DFT results

Q: What does the study of a defect in HSE06 (on r2SCAN's structures) give for Nb-site W in NaNb3O8 in No. 11?
A: The HSE06 trap depth of the deepest defect level, relative to the nearest band edge is 0.71 eV and the HSE06 dopant donor ionization energy E_C − E_D is 0.71 eV.

Q: What does r2SCAN give for a (130)-oriented surface of Y2Ni9Ga in No. 65?
A: The γ_surf is 2.06 J/m2.

Task: estimate the py-sc-fermi, on r2SCAN's energies with HSE06's band edges result for ThSiO4 in No. 14 (put: donor, on: cation, density: saturated, kelvin: 500, level: hse06-edges).
Answer: log10 of the free electron concentration in cm⁻³ at 500 K 4.6, log₁₀ of the number of donor atoms incorporated in the lattice per cubic centimeter 18.5 and E_CBM − E_F (T = 500 K) 1.65 eV

Q: What does r2SCAN give for ZnAlAsSe in No. 160?
A: The K_0 is 70 GPa.

Q: What does r2SCAN give for rocksalt MnTe in No. 225?
A: The volume is 24.7 Å^3/atom.
In experiments on it, the volume is 26.73 Å³/atom (diffraction).

Task: estimate the r2SCAN+rVV10 result for Ag2MgSiTe4 in I-42m.
Answer: formation energy of the most stable exchange antisite pair 0.10 eV

Task: estimate the r2SCAN+rVV10 result for Y12Ni6Pb in No. 204.
Answer: theoretical density 5.90 g cm⁻³, energy relative to competing phases -7 meV atom⁻¹, E_coh per atom 4.82 eV per atom and DOS(E_F) 0.84 per eV per atom

Task: estimate the r2SCAN result for the (102) surface of Ti3Re2Pt in P4/mmm.
Answer: γ_surf 2.84 J/m2

Q: What does r2SCAN+rVV10 give for VMoSe2S2 in No. 187 (remark: the magnetic order is undecided)?
A: The largest local moment is 0.97 μB, the magnetisation μ_0M is 0.10 T, the spin polarization ratio at the Fermi energy (absolute value) is 9 % and the ferromagnetic stabilization energy relative to the lowest competing magnetic order is 0.0 meV per magnetic atom.

Q: What does HSEsol give for Mg16Sn16As15P16N in No. 5?
A: The volume is 25.1 Å^3/atom.

Task: estimate the r2SCAN+rVV10 result for stannite Ag2CdGeSe4.
Answer: energy separation to the next conduction band at the CBM 2.24 eV, closest approach in energy of the top valence band to the next lower band around the VBM 0.00 eV, hole effective mass in the lightest direction 0.68 m0, hole effective mass in the heaviest direction 0.72 m0, splitting between the spin-up and spin-down valence band maxima 0.00 eV and vertical energy spacing from the valence band edge to the next band below 0.00 eV

Q: What does r2SCAN give for a (102)-oriented surface of BiInO4 in No. 13?
A: The γ_surf is 1.02 J/m2.